- ordered Sn3P0.5As1.5 (space group R-3m), 2 GPa: LDA (remark: doubtful) DOS near E_F (about ±0.2 eV) 0.296 states/eV per atom
- rock-salt TiC: GGA-PBEsol volume per atom 9.9 Å3/atom [expt.: volume 10.13 Å³/atom (diffraction)]
- AlB2N3 (space group P63/mmc): r2SCAN+rVV10 calculated smallest direct gap 2.871 eV
- Ge2Ga2Te5 (space group Cm): GGA-PBE ρ_calc 5.876 g/cm3, mean nearest-neighbor separation 2.742 Å, unit cell dimension a 13.30 Å, b 5.908 Å, unit-cell parameter c 9.137 Å, conventional-cell β 133.4 degrees
- GaSn3 (space group Fm-3m): CHGNet 0.3.0 (machine-learned potential) volume per atom 25.6 Å3/atom
- Sn2ZnO3 (space group Immm): MACE-MPA-0 (machine-learned potential) lowest optical-branch frequency at the BZ center (negative for an imaginary mode) -97.23 1/cm
- SnSeTe, sheet: LDA (remark: doubtful) WF 5.17 eV
- CdVO3 (space group Cmmm): MACE-MPA-0 (machine-learned potential) lowest optical-branch frequency at the BZ center (negative for an imaginary mode) -312.2 1/cm